NbCo₂Ag (Fm-3m) by TM → volume 13 Å³ per atom
Hf₄ZrMn₅ (P4/mmm), ferromagnetically ordered by WC (remark: doubtful: it includes the strain energy of another functional's geometry) → formation energy -0.1 eV per atom
YCrO3 (Pnma), +1.6% uniaxial strain along [100] by DFT (PBEsol) (remark: not the ground state) → net magnetic moment 0.6 μB per atom
NbPt2Ni (I4/mmm) by HSE06 hybrid DFT → lowest optical phonon at the zone centre (negative if imaginary) 119.8 cm⁻¹
CsRhS₂ (R-3m) by r2SCAN meta-GGA → volume 23 Å³ per atom
K₅AgO₂Se (P4/mmm), at the lattice parameters of K₅AgO₂Po by HSE06 hybrid DFT → calculated smallest direct gap 2.656 eV, hole mass (harmonic mean over directions) 2.043 m_e, shear modulus (Hill average) 10.13 GPa, Young's modulus (Hill average) 25.51 GPa, elastic constant C11 32.62 GPa, elastic constant C12 5.42 GPa
LuNbSe₄ (C2/c) by r2SCAN-L (remark: doubtful: the gap is so narrow that the bands may be crossed or inverted) → calculated smallest direct gap 0.300 eV
C₇H₅P (Pc), +0.5% uniaxial strain parallel to [010] by HSE06+D3 → longest distance from P to its first shell of neighbours 1.720 Å
IrMn₈ (I4/mmm) by HSEsol (remark: not the ground state; doubtful) → density of states within about 0.2 eV of the Fermi level 0.844 states/eV per atom
Ta₆FeBi₂ (P-62m), at the lattice parameters of Ta₆FeSb₂ by PBEsol+DMFT → largest lasting moment of a d shell in the paramagnet 0.129 μB, largest instantaneous moment of a d shell 1.730 μB, mass enhancement of the quasiparticles 1.055
Pb₂ZrTaO₆ (Fm-3m) by AM05 → density of states within about 0.2 eV of the Fermi level 0.415 states/eV per atom
MgPtGa (I4mm) by DFT (PBEsol) → bulk modulus 113 GPa
Ba₂SbAsO₆ (Cm) by B3PW91 → calculated smallest direct gap 2.158 eV, median energy of the optical transitions 8.588 eV
SC16 GaAs by r2SCAN meta-GGA (remark: doubtful: two programs disagree under PBEsol) → Poisson's ratio (Hill average) 0.201 [expt.: GaAs (sphalerite, F-43m): Poisson's ratio 0.29]
Mo4IrRhCu2 (P4/mmm) by DFT (PBEsol) → volume 14 Å³ per atom
Mo₂CoAl₃ (R-3m) by SevenNet-l3i5 (machine-learned potential) → lowest optical phonon at the zone centre (negative if imaginary) 85.07 cm⁻¹
HfTaWN₃ (P3m1) by PET-OMAD-S (machine-learned potential) → bulk modulus 334 GPa
WTeO₆ (Cmmm), (100) biaxial strain, ε = +0.8% by r2SCAN meta-GGA → energy relative to the unstrained cell 2.570 meV/atom, mean in-plane stress, positive in tension 3.833 GPa
V₂Ir (I4/mmm) by HSE06 hybrid DFT → bulk modulus 279 GPa
Y₂C₃N₆ (C2/m) by DFT-LDA → calculated smallest direct gap 2.485 eV
Ba₂MnSe₄ (Fmmm), -3% uniaxial strain parallel to [100] by r2SCAN meta-GGA (remark: not the ground state) → lattice constant a 6.934 Å, lattice constant b 6.936 Å, lattice constant c 16.36 Å, density 5.452 g/cm³, mean distance to the nearest neighbour 2.717 Å, shortest distance from Mn to its first shell of neighbours 2.406 Å
CaTaNO₂ (I4/mcm) by HSE06 hybrid DFT → calculated smallest direct gap 2.430 eV [expt.: CaTaNO2 (alloy, Pnma): band gap 2.44 eV]
NiRhF₆ (P-3) by r2SCAN meta-GGA → volume 11 Å³ per atom
BaAg2SnSe4 (P2) by DFT (PBEsol) (remark: doubtful: the cells may differ in a second way, such as a distortion that only some of them made, so their differences needn't come from the stated change) → energy relative to the I-42m order 71.14 meV/atom
Nb₇Ni (R-3m), +0.5% uniaxial strain parallel to [11-20] by DFT (PBEsol) → calculated band gap 0.0 eV
K₂MnCl₄Br₂ (I4/mmm) by DFT-LDA → largest spin moment on one atom 2.781 μB, magnetocrystalline anisotropy (positive for an easy axis) -0.050 meV/atom, magnetocrystalline anisotropy per volume (positive for an easy axis) -0.306 MJ/m³, orbital moment of the most magnetic element 0.000 μB
F (Cmce), P = 2 GPa by B3LYP → calculated band gap 6.4 eV
LaZnSbS (R-3m) by HSE06 hybrid DFT → calculated smallest direct gap 0.295 eV
rutile WO2 (P42/mnm), -0.5% biaxial strain in the (100) plane by HSE06 hybrid DFT → calculated band gap 0.0 eV
β-Lu₂Si₂O₇, P = 4.5 GPa by PET-OMAD-S (machine-learned potential) → volume 12 Å³ per atom [expt.: Lu2Si2O7 (C2/m) at ambient pressure: volume 12.51 Å³/atom (293 K, diffraction)]
CaV₃O₈ (C2/m) by DFT (PBEsol) → net magnetic moment 0.1 μB per atom
V₂NiRu₇Si₆ (Fmm2) by r2SCAN meta-GGA → density of states within about 0.4 eV of the Fermi level 0.489 states/eV per atom